Calculated properties

r2SCAN run on Hf₆PtAl₂ (No. 189), at 2 GPa finished: lattice constant a = 7.880 Å, lattice constant c = 3.319 Å, density = 12.28 g/cm³, mean distance to the nearest neighbour = 2.818 Å, shortest distance from Pt to its first shell of neighbours = 2.685 Å, longest distance from Pt to its first shell of neighbours = 2.685 Å [expt.: Hf6PtAl2 (P-62m) at ambient pressure: a = 7.905, c = 3.344 Å (polycrystal, X-ray powder diffraction)]
r2SCAN run on BaRhSi3 (Fmm2) finished: lattice constant a = 6.152 Å, lattice constant b = 6.168 Å, lattice constant c = 10.22 Å, density = 5.559 g/cm³, mean distance to the nearest neighbour = 2.623 Å, mean distance from Si to its 4 nearest neighbours = 2.551 Å
HSE06 run on Pb₄CdS₃Se₂ (No. 107), +1.5% biaxial strain in the (110) plane finished: lattice constant a = 4.260 Å, lattice constant c = 30.18 Å, density = 7.249 g/cm³, mean distance to the nearest neighbour = 2.796 Å, shortest distance from Se to its first shell of neighbours = 2.789 Å, longest distance from Se to its first shell of neighbours = 3.428 Å
r2SCAN run on GeSi₃ (No. 160), +1.6% biaxial strain in the (0001) plane finished: lattice constant a = 3.945 Å, lattice constant c = 18.91 Å, density = 3.067 g/cm³, mean distance to the nearest neighbour = 2.377 Å, shortest distance from Si to its first shell of neighbours = 2.353 Å, longest distance from Si to its first shell of neighbours = 2.413 Å
r2SCAN run on In₃Al₂As₃Sb₂ (No. 160), +1.5% biaxial strain in the (10-10) plane finished: lattice constant a = 4.313 Å, lattice constant c = 54.01 Å, density = 4.902 g/cm³, mean distance to the nearest neighbour = 2.618 Å, shortest distance from As to its first shell of neighbours = 2.477 Å, longest distance from As to its first shell of neighbours = 2.687 Å
HSE06 run on MgGa2SnAs4 (I-42m) finished: lattice constant a = 5.854 Å, lattice constant c = 11.77 Å, density = 4.792 g/cm³, mean distance to the nearest neighbour = 2.514 Å, mean distance from Ga to its 4 nearest neighbours = 2.487 Å
r2SCAN run on HfAlC₂ (No. 123), -1.2% uniaxial strain along [001] finished: lattice constant a = 3.209 Å, lattice constant c = 4.403 Å, density = 8.403 g/cm³, mean distance to the nearest neighbour = 2.202 Å, shortest distance from C to its first shell of neighbours = 2.202 Å, longest distance from C to its first shell of neighbours = 2.269 Å
rVV10 run on AsOF (Cc) (remark: doubtful) finished: lattice constant a = 4.520 Å, mean distance to the nearest neighbour = 1.823 Å, mean distance from As to its 3 nearest neighbours = 1.832 Å
r2SCAN run on TaRhCo (No. 194), +3% biaxial strain in the (0001) plane finished: lattice constant a = 4.357 Å, lattice constant c = 5.191 Å, density = 13.34 g/cm³, mean distance to the nearest neighbour = 2.542 Å, shortest distance from Rh to its first shell of neighbours = 2.596 Å, longest distance from Rh to its first shell of neighbours = 2.830 Å
PBEsol run on MgZn₂As₂ (No. 12) finished: lattice constant a = 6.983 Å, lattice constant b = 4.035 Å, lattice constant c = 6.651 Å, density = 5.404 g/cm³, mean distance to the nearest neighbour = 2.563 Å, mean distance from As to its 7 nearest neighbours = 2.646 Å
HSE06+D3 run on AlAsSiS (P3m1) finished: lattice constant a = 3.627 Å, lattice constant c = 8.015 Å, density = 2.946 g/cm³, mean distance to the nearest neighbour = 2.338 Å, mean distance from S to its 3 nearest neighbours = 2.312 Å
HSE06 run on In₃AlPAs₃ (No. 25) finished: lattice constant a = 4.195 Å, lattice constant b = 4.209 Å, lattice constant c = 11.89 Å, density = 4.961 g/cm³, mean distance to the nearest neighbour = 2.551 Å, shortest distance from P to its first shell of neighbours = 2.434 Å